Formula; Symmetry; Theory; Result; measured
akermanite dicalcium magnesium disilicate; -; SCAN; "unit-cell edge length a 7.799 Å; c 4.971 Å"; a = 7.835, c = 5.009 Å (300 K, diffraction)
Sr2Si5N8; Pmn2_1; B3LYP; "unit-cell edge length a 5.742 Å; length of lattice vector b 6.861 Å; c 9.388 Å"; -